First-principles data

compound & symmetry & system & experiment & functional & remark & result \\
\hline
Al2PSb & No. 115 & - & - & PET-OMAD-S (machine-learned potential) & without LO-TO splitting & highest phonon wavenumber at q = 0 (without LO–TO splitting) 385 cm^-1 \\
Mg2Si & No. 225 & ε = +3% along [111], all other strain components zero & - & GGA-PBEsol & - & energy relative to the unstrained structure 6.522 meV per atom; longitudinal stress in uniaxial tension (+) or compression (−) 3.184 GPa \\
antifluorite Mg2Sn & Fm-3m & - & volume 25.80 Å³/atom (diffraction) & r²SCAN & - & volume 25.8 Å³ per atom \\
half-Heusler LiAlGe & - & - & - & PET-OMAD-S (machine-learned potential) & - & Voigt–Reuss–Hill shear modulus 43.98 GPa; Young's modulus E in the Hill approximation 105.7 GPa; C11 110.0 GPa; C12 33.42 GPa; C44 48.25 GPa; Poisson's ratio νH in the Hill approximation 0.201 \\
TiF2 & No. 225 & - & - & HSE06+D3(BJ) & - & calculated bandgap 2.78 eV \\
hafnon (HfSiO4) & - & - & Young's modulus 297 GPa (powder, nanoindentation) & GGA-PBEsol & - & Voigt–Reuss–Hill shear modulus 111.0 GPa; Young's modulus E in the Hill approximation 287.7 GPa; C11 441.3 GPa; C12 73.41 GPa; C13 152.9 GPa; C33 491.8 GPa \\
TiWIrAl & No. 216 & - & - & LDA & - & volume 14.2 Å³ per atom \\
wurtzite ZnS & No. 186 & under uniaxial strain of -0.5% in the [0001] direction & unstrained ZnS (F-43m): highest zone-centre phonon 277.5 cm⁻¹ (16 K, Raman scattering) & PET-OMat-S (machine-learned potential) & without LO-TO splitting & highest phonon wavenumber at q = 0 (without LO–TO splitting) 326 cm^-1 \\